DFT results

TaV<sub>2</sub>Ge<sub>2</sub> in P4/mbm, -1% uniaxial strain along [100] / DFT-r2SCAN / DOS near E<sub>F</sub> (about ±0.2 eV): 0.673 states/eV per atom / energy relative to the unstrained structure: -2.127 meV atom⁻¹ / applied uniaxial stress (σ > 0 for tension): 0.593 GPa
Mn<sub>3</sub>Ge in P6<sub>3</sub>/mmc, +2.4% uniaxial strain along [1-100], other dimensions held / PBEsol+DMFT / highest long-lived on-site d-electron moment in the paramagnetic (PM) phase: 1.756 Bohr magnetons / instantaneous d-shell moment (maximum over sites): 2.540 Bohr magnetons
SrCu<sub>2</sub>AsF<sub>8</sub> in P-1 / DFT-PBEsol / total magnetic moment per atom: 0.08 μB per atom
La<sub>4</sub>MnPdN<sub>4</sub> in Cmmm / DFT-PBEsol / total magnetic moment per atom: 0.35 μB per atom
rocksalt cobaltous oxide in Fm-3m, -1.6% biaxial strain in the (110) plane / PET-OMat-S (machine-learned potential) (remark: not the ground state) / atomic volume: 9.7 Å^3/atom [experiment: unstrained CoO (Fm-3m): volume = 9.71 Å³/atom (diffraction)]
L12 AlCo<sub>3</sub> / PBEsol+SOC / total magnetic moment per atom: 0.94 μB per atom
Mg2AlBiO6 in R3, -0.8% biaxial strain in the (0001) plane / DFT-r2SCAN / energy relative to the unstrained structure: 1.754 meV atom⁻¹ / mean in-plane stress (negative in compression): -3.024 GPa
Y<sub>5</sub>PAs<sub>4</sub> in Immm, +0.8% biaxial strain in the (001) plane / PET-OMat-S (machine-learned potential) / atomic volume: 24.6 Å^3/atom
Sr2CuGaO3S in P4/nmm / DFT-PBEsol / electron band mass: 0.26 m0
GdMnRuGe<sub>2</sub> in I-4m2, +2% biaxial strain in the (001) plane / DFT-PBEsol / atomic volume: 17.4 Å^3/atom
La4Al2O in I4/mmm / DFT-HSE06 / atomic volume: 28.8 Å^3/atom
LuSe<sub>2</sub> in Pma2 / DFT-r2SCAN / atomic volume: 22.2 Å^3/atom